* Ti2HO [P-3m1]: r²SCAN ρ_calc 5.03 g/cm^3, ΔE vs. competing phases 77 meV atom⁻¹, energy of cohesion 5.21 eV/atom, total DOS at the Fermi energy 0.49 per eV per atom
* FrAtBr [No. 139]: r²SCAN ρ_calc 5.23 g/cm^3, ΔE vs. competing phases 3 meV atom⁻¹
* intermetallic Ta3Tc [No. 225]: r2SCAN+rVV10 ρ_calc 15.94 g/cm^3, energy of cohesion 8.15 eV/atom, total DOS at the Fermi energy 0.766 per eV per atom
* cesium nickel chloride Cs2NiCl6 [No. 225]: r2SCAN+rVV10 formation enthalpy -1.5 eV/atom
* LiBO2 [No. 166]: PBE0 volume per atom 6 Å3/atom [measured: LiBO2 (P21/c): volume 9.26 Å³/atom (diffraction)]
* TlLuO2 [P-3m1]: r2SCAN+rVV10 formation enthalpy -2.7 eV/atom
* strontium calcium oxide SrCa4O5 [No. 71]: HSE net spin moment 0.0 μB/atom
* intermetallic ScZr6In [No. 187]: r²SCAN formation enthalpy -0.1 eV/atom